Crystal  Symmetry  Case  Theory  Remark  Result  measured
rutile MoO2  P42/mnm  -  revPBE  -  electronic DOS in a window of about ±0.2 eV centered on the Fermi energy 0.259 states/eV per atom; spin polarization near the Fermi level 87.43 %; largest local magnetic moment (spin contribution) 1.171 Bohr magnetons  -
PtNi3SiGe3  No. 6  +1.6% biaxial strain in the (001) plane  LDA (VWN)  -  calculated band gap 0.00 eV  -
rock-salt sodium bromide  No. 225  -  r2SCAN  -  hole effective mass m_h* harmonically averaged over directions 1.056 m₀; VRH shear modulus G 13.72 GPa; E_Hill 34.22 GPa; elastic stiffness constant C11 48.45 GPa; elastic stiffness constant C12 9.67 GPa  shear modulus = 11.41 GPa (rock salt, 300 K, Hill average of single-crystal constants, ultrasonic pulse), Young's modulus = 28 GPa (cubic, 293 K, polycrystalline average calculated from single-crystal elastic data), C11 = 48 GPa (4.2 K), C12 = 9.86 GPa (NaCl type, single crystal, 4.2 K)
ThRu2Ge2  I4/mmm  +0.8% uniaxial strain along [110]  r2SCAN+rVV10  -  electronic DOS in a window of about ±0.2 eV centered on the Fermi energy 0.431 states/eV per atom  -
Cd3SeTe2  No. 156  -  GW (G₀W₀@LDA)  -  calculated smallest direct gap 0.953 eV  -
CoPdSi4  R-3m  -  PBE  -  enthalpy of formation -0.33 eV/atom  -
face-centered cubic platinum  -  -  PBE  -  electronic DOS in a window of about ±0.2 eV centered on the Fermi energy 1.878 states/eV per atom; average band velocity magnitude at E_F 4.066 10⁵ m/s; VRH shear modulus G 56.87 GPa; E_Hill 158.7 GPa; elastic stiffness constant C11 312.9 GPa; elastic stiffness constant C12 222.9 GPa  shear modulus = 60.9 GPa (annealed), Young's modulus = 170 GPa (fcc, 293 K), C11 = 346.7 GPa (fcc, 298 K), C12 = 250.7 GPa (fcc, 298 K)
Cs3AlO3  P21/c  +3% shear strain between [100] and [010]  PBEsol  doubtful  hole effective mass m_h* harmonically averaged over directions 5.657 m₀  -